Computed values

Formula  Space group  Case  Functional  Remark  Result  expt.
Co₂InAg₃Cu₄  Amm2, No. 38  -  HISS  -  N(E) within ~0.2 eV of EF 0.262 states/eV per atom; electron spin polarization in an energy window around EF -1.94 %; largest local magnetic moment (spin contribution) 1.912 μ_B  -
BiAs7S12  Pm  +1.6% biaxial strain in the (010) plane, other dimensions held  r²SCAN+D3(BJ)  -  theoretical bandgap energy 1.11 eV  -
Mn₂Ti₃GaS₈  R3̄m, No. 166  -  DFT (r2SCAN)  not the ground state; doubtful  polycrystalline shear modulus in the Voigt-Reuss-Hill approximation 31.42 GPa; E_Hill 83.62 GPa; elastic tensor component C11 122.7 GPa; elastic tensor component C12 51.95 GPa; elastic tensor component C13 61.06 GPa; elastic tensor component C33 154.6 GPa  -
brannerite-type ZnV2O6  C2/m  -  GLLB-SC  -  theoretical bandgap energy 3.52 eV  band gap = 2.09 eV (powder, diffuse reflectance)